Computed values

La3Rh2CuIn3 (P-62m), (10-10) surface, 6.5 Å film | vdW-DF2 | DOS within ~0.2 eV of E_F 0.768 states/eV per atom
tetragonal Cu₂GaTe₄Zn (I4̄2m), In substituting for Zn, 1 in 4 | r²SCAN | ΔE_sub -0.22 eV
monoclinic Al₃InP₄ (Cm), (010) surface plane, 5.9 Å film | HSE06 | theoretical smallest direct gap 2.004 eV
chalcopyrite CuGaS₂, Pt substituting for Ga, 1 in 8 | DD-r2SCANH (remark: doubtful: the run may have ended in a false, metastable or unconverged electronic or spin state) | theoretical width of the largest electronic gap close to E_F 1.078 eV | theoretical energy gap between occupied and unoccupied states 0.000 eV | net spin magnetic moment per cell 1 Bohr magnetons | maximum spin magnetic moment on a single atom 0.389 Bohr magnetons [lab value: undoped CuGaS2 (chalcopyrite, I-42d): band gap = 2.53 eV (298 K, direct)]
orthorhombic BaSn₂Te₃ (Pmc2₁), (110) surface plane, 8.2 Å film | BEEF-vdW | CBM depth below vacuum 3.49 eV
tetragonal GaPd₂SbTi₂ (I4̄2d) | GGA-PBEsol | enthalpy of formation -0.62 eV per atom
CeO (Fm-3m), (001) surface, 12.3 Å film | r²SCAN | DOS within ~0.2 eV of E_F 1.562 states/eV per atom
hexagonal Br₃NiRb (P6₃/mmc), neutral Ni vacancy defect, 30-atom cell | WC (remark: not the ground state) | net spin magnetic moment per cell 8 Bohr magnetons | maximum spin magnetic moment on a single atom 1.278 Bohr magnetons
trigonal MgO₃Zn₂ (P3̄m1), (112̄0) surface plane, 7.5 Å film | r2SCAN+D3(BJ) | surface energy per unit area 2.28 J m-2
α-OPb, Cr substituting for Pb, 1 in 16 | DD-r2SCANH (remark: doubtful: differences from other cells or methods may come from unequal k-meshes, smearings or other settings) | maximum spin magnetic moment on a single atom 3.125 Bohr magnetons
Ta5Pt (Cmmm), (010) surface, 13.5 Å film | HSE06 | DOS within ~0.2 eV of E_F 0.792 states/eV per atom
MnNi2Cu (I4/mmm) | PET-OMat-S (machine-learned potential) | volume per atom 11.5 A^3/atom
orthorhombic Pt₂Ru₅ (Immm), (010) surface plane, 5.7 Å film | vdW-DF | DOS within ~0.2 eV of E_F 1.298 states/eV per atom
orthorhombic BaF₄Mg (Cmcm) | PET-OMAD-S (machine-learned potential) | volume per atom 14.2 A^3/atom [lab value: BaF4Mg (Cmc21): volume = 14.50 Å³/atom (200 K, diffraction)]
cubic FeO₄V₂ (Fd3̄m), Ti substituting for vanadium, 1 in 8 | GGA-PBEsol | DOS within ~0.4 eV of E_F 0.764 states/eV per atom | spin polarization around the Fermi energy -78.16 % | net spin magnetic moment per cell 1.445 Bohr magnetons | maximum spin magnetic moment on a single atom 3.125 Bohr magnetons
hexagonal Ni₇Sc (P6̄m2), neutral Ni vacancy defect (site 1 of 3), 24-atom cell, Sc-rich | rMS-RPBEl (remark: doubtful: it includes the strain energy of another functional's geometry) | E_form 1.95 eV
rhombohedral Ga₂In₃PSb₄ (R3m), (112̄0) surface plane, 8.8 Å film | r²SCAN | CBM depth below vacuum 3.90 eV
Mg7Pd2Ag (P3m1), (11-20) surface, 6.9 Å film | r²SCAN (remark: doubtful: the cell's symmetry or starting geometry may have kept it from a lower structure) | DOS within ~0.2 eV of E_F 0.468 states/eV per atom
Rb2KPdF6 (I4/m), neutral K-on-Rb antisite, 30-atom cell | r2SCAN-L | DOS within ~0.4 eV of E_F 0.304 states/eV per atom
hexagonal AlAuC₂V₄ (P6̄m2), (112̄0) surface plane, 4.3 Å film | EV93 | theoretical band gap 0.00 eV
cubic Au (Fm3̄m), Mg substitutional, 1 in 27 | GGA-PBEsol (remark: doubtful) | ΔE_sub -1.54 eV
orthorhombic Co₂CuF₈Sr (Cmmm), (010) surface plane, 10.8 Å film | HISS | theoretical band gap 3.47 eV
PtPdS4 (C2/m) | rVV10 | volume per atom 18.7 A^3/atom
hexagonal InS₂Sc (P6₃/mmc), (112̄0) surface plane, 7.3 Å film | r²SCAN | ionization energy 4.63 eV